{"compound": "NaLaZr2O6", "space_group": "Fm-3m", "method": "HSE06@PBE", "remark": "doubtful", "computed energy band gap [eV]": 4.7}
{"compound": "ordered Ge0.75Sn0.25", "space_group": "P-4m2, No. 115", "method": "PET-OMat-S (machine-learned potential)", "average volume per atom [Å³/atom]": 27}
{"compound": "trigonal tellurium", "space_group": "P3121, No. 152", "system": "-0.8% isotropic strain within the (0001) plane", "method": "PBE+D3(BJ)", "wavenumber of the lowest-lying optical phonon at the Brillouin zone centre (negative if imaginary) [cm-1]": 82.13}
{"compound": "GeTiO2Te", "space_group": "I4mm, No. 107", "method": "GGA-PBEsol", "mass per unit volume [g cm⁻³]": 6.082, "average nearest-neighbor distance [Å]": 2.231, "a-axis lattice constant [Å]": 3.526, "lattice constant c [Å]": 12.30, "avg. NN distance at the Ge site (4 neighbors) [Å]": 2.072}
{"compound": "PdPtPI", "space_group": "P3m1, No. 156", "system": "in the unit cell of PdPtAsI", "method": "GGA-PBE", "density of electronic states g(E) within roughly 0.2 eV on either side of the Fermi level [states/eV per atom]": 0.696}
{"compound": "YMn6Sn6 (Y166)", "space_group": "P6/mmm, No. 191", "method": "GGA-PBE", "largest local spin magnetic moment μ_spin [Bohr magnetons]": 2.340, "measured": "ordered moment 2.25 μB (for Mn, 2 K, neutron diffraction)"}
{"compound": "orthorhombic NiGe", "space_group": "Pnma", "system": "+2% biaxial strain in the (001) plane", "method": "GGA-PBEsol", "largest Ge–ligand distance in the first coordination shell [Å]": 2.476, "perpendicular strain ε⊥ along the (001) normal [%]": -2.455}
{"compound": "ordered Sn0.75Si0.25C", "space_group": "P-43m, No. 215", "system": "ordered, space group P-43m", "method": "MACE-MPA-0 (machine-learned potential)", "average volume per atom [Å³/atom]": 15}
{"compound": "MgHfSi2O7", "space_group": "C2", "system": "+2.4% biaxial strain in the (010) plane", "method": "HSE06@PBE", "computed minimum vertical band gap [eV]": 6.646}
{"compound": "L11 NiCu", "method": "WC", "mean magnitude of the group velocity on the Fermi surface [10⁵ m/s]": 3.559, "energy relative to the P-6m2 phase [meV atom⁻¹]": -12.07}
{"compound": "yttrium scandium gallium nitride (YScGaN3)", "space_group": "P3m1, No. 156", "method": "PET-MAD-S 1.6 (machine-learned potential)", "remark": "without LO-TO splitting", "ω_max(Γ) [cm-1]": 665}
{"compound": "Cr3O", "space_group": "P-31c", "system": "+1.2% uniaxial strain along [0001]", "method": "GGA-PBEsol", "density of electronic states g(E) within roughly 0.4 eV on either side of the Fermi level [states/eV per atom]": 1.134, "total energy per atom referenced to zero strain [meV atom⁻¹]": 0.956}
{"compound": "indium gallium aluminum antimonide (InGa4AlSb6)", "space_group": "Cm, No. 8", "method": "PET-OMat-S (machine-learned potential)", "bulk modulus B0 [GPa]": 42}
{"compound": "SnGe2S3", "space_group": "Cm, No. 8", "method": "PET-OMAD-S (machine-learned potential)", "remark": "without LO-TO splitting", "ω_max(Γ) [cm-1]": 231}
{"compound": "yttrium scandium gallium nitride (Y2Sc3Ga2N7)", "space_group": "Imm2, No. 44", "method": "GGA-PBE", "computed minimum vertical band gap [eV]": 0.925}
{"compound": "Hg2PI", "space_group": "R3m", "method": "r2SCAN meta-GGA", "computed energy band gap [eV]": 0.0}
{"compound": "ordered CdS0.75Se0.25", "space_group": "Cm, No. 8", "system": "pressurized to 4 GPa", "method": "GGA-PBE", "computed minimum vertical band gap [eV]": 1.020}
{"compound": "fcc cobalt", "system": "+1.5% [111] uniaxial strain", "method": "r2SCAN meta-GGA", "magnetic moment [μ_B/atom]": 1.9, "measured": "unstrained Co (fcc, Fm-3m): saturation moment per atom 1.7 μB (bulk phase value)"}
{"compound": "intermetallic Au2In3Bi", "space_group": "R3m, No. 160", "method": "PET-OMAD-S (machine-learned potential)", "remark": "without LO-TO splitting", "ω_max(Γ) [cm-1]": 125}
{"compound": "In3PAsBi", "space_group": "Pm, No. 6", "system": "+0.8% isotropic strain within the (001) plane", "method": "SevenNet-0 (machine-learned potential)", "average volume per atom [Å³/atom]": 32}
{"compound": "Cu3PS4 (copper thiophosphate)", "space_group": "Pm, No. 6", "system": "-0.8% isotropic strain within the (001) plane", "method": "r2SCAN meta-GGA", "computed energy band gap [eV]": 0.0}
{"compound": "strontium hafnium titanium oxide (Sr2HfTiO6)", "space_group": "Pmm2, No. 25", "system": "+0.75% [100] uniaxial strain", "method": "revPBE", "remark": "doubtful", "direction-averaged hole mass mh (harmonic mean) [mₑ]": 1.329}
{"compound": "T′-La2CuO4", "space_group": "I4/mmm", "system": "+1% uniaxial strain along [100]", "method": "GGA-PBEsol", "lattice constant c [Å]": 12.47, "mass per unit volume [g cm⁻³]": 6.846, "average nearest-neighbor distance [Å]": 2.193, "minimum distance from Cu to its nearest neighbors [Å]": 1.970, "largest Cu–ligand distance in the first coordination shell [Å]": 2.001, "mean strain normal to the load axis [%]": -0.341, "measured": "unstrained La2CuO4 (Cmce): density 7.03 g/cm³ (single crystal, annealed in N2); unstrained La2CuO4 (tetragonal K2NiF4 type, I4/mmm): a = 3.778, c = 13.093 Å"}
{"compound": "Zn7S6Se", "space_group": "Imm2, No. 44", "method": "MACE-MPA-0 (machine-learned potential)", "remark": "without LO-TO splitting", "ω_max(Γ) [cm-1]": 313}